HfZrBi₂Br₂, freestanding sheet, in-plane strain: +1%, biaxial / WC / electronic density of states near the Fermi level (within about 0.2 eV) 0.510 states/eV per atom
C49 TiSi2 (Cmcm) / LDA / electronic density of states near the Fermi level (within about 0.2 eV) 0.273 states/eV per atom
VPBr, sheet / r2SCAN / electronic density of states near the Fermi level (within about 0.2 eV) 0.570 states/eV per atom / spin polarization around the Fermi energy -45.82 % / highest spin moment of any atom 0.450 Bohr magnetons
ZrTaMoSi₆ (P2, monoclinic) / r2SCAN / electronic density of states near the Fermi level (within about 0.2 eV) 0.285 states/eV per atom
RuRhCo₂ (P3m1, trigonal) / LDA / electronic density of states near the Fermi level (within about 0.2 eV) 1.070 states/eV per atom / mean Fermi velocity ⟨v_F⟩ 3.646 10⁵ m/s / spin polarization around the Fermi energy -0.53 % / highest spin moment of any atom 1.470 Bohr magnetons
SrPd₅ (P6/mmm, hexagonal) / LDA / electronic density of states near the Fermi level (within about 0.2 eV) 0.861 states/eV per atom
MoReP₂Cl₂ (P6̄m2, hexagonal), P = 1 GPa / LAK / electronic density of states near the Fermi level (within about 0.2 eV) 0.670 states/eV per atom
BeHg2Zn (P21), -1.5% uniaxial strain along [001] / PBEsol / electronic density of states near the Fermi level (within about 0.2 eV) 0.283 states/eV per atom / energy relative to the unstrained structure 0.424 meV/atom / uniaxial stress (tension positive) -0.411 GPa
TaMoN (P3m1, trigonal) / PW91 / electronic density of states near the Fermi level (within about 0.2 eV) 0.618 states/eV per atom / mean Fermi velocity ⟨v_F⟩ 5.529 10⁵ m/s
MoNbAg₂Al₄ (Pmm2, orthorhombic), under biaxial strain of -2.4% in the (100) plane, other dimensions fixed / PBEsol / electronic density of states near the Fermi level (within about 0.2 eV) 0.576 states/eV per atom / energy relative to the unstrained structure 17.74 meV/atom / mean in-plane stress σ_∥ (positive = tensile) -7.691 GPa
rhombohedral Sb (R-3m), -1.5% biaxial strain in the (10-10) plane / PBEsol (remark: doubtful: the k-mesh, or the interpolation on it, may be too coarse) / electronic density of states near the Fermi level (within about 0.2 eV) 0.090 states/eV per atom
ThPd₂Si₂ (I4/mmm, tetragonal), under biaxial strain of +0.8% in the (001) plane / AM05 / electronic density of states near the Fermi level (within about 0.2 eV) 0.441 states/eV per atom / energy relative to the unstrained structure 1.513 meV/atom / mean in-plane stress σ_∥ (positive = tensile) 1.628 GPa
alpha-Fe / LDA / electronic density of states near the Fermi level (within about 0.2 eV) 0.993 states/eV per atom / mean Fermi velocity ⟨v_F⟩ 4.077 10⁵ m/s / spin polarization around the Fermi energy 42.26 % / highest spin moment of any atom 2.110 Bohr magnetons / G_H 117.8 GPa / Hill-averaged Young's modulus 306.7 GPa [experiment: ordered moment 2.2 μB (for Fe, neutron scattering), shear modulus 81.6 GPa (293 K, soft), Young's modulus 197 GPa (refined iron)]
Be4CuAl (F-43m), -4.5% biaxial strain in the (110) plane / vdW-DF2 / electronic density of states near the Fermi level (within about 0.2 eV) 0.142 states/eV per atom
Li₂SnWSe₆ (R3, rhombohedral), using the Li₂SnWS₆ cell parameters / PBE / electronic density of states near the Fermi level (within about 0.2 eV) 0.284 states/eV per atom
Ti₂CO₂ (I4/mmm, tetragonal), P = 6 GPa / LDA (remark: doubtful) / electronic density of states near the Fermi level (within about 0.2 eV) 0.129 states/eV per atom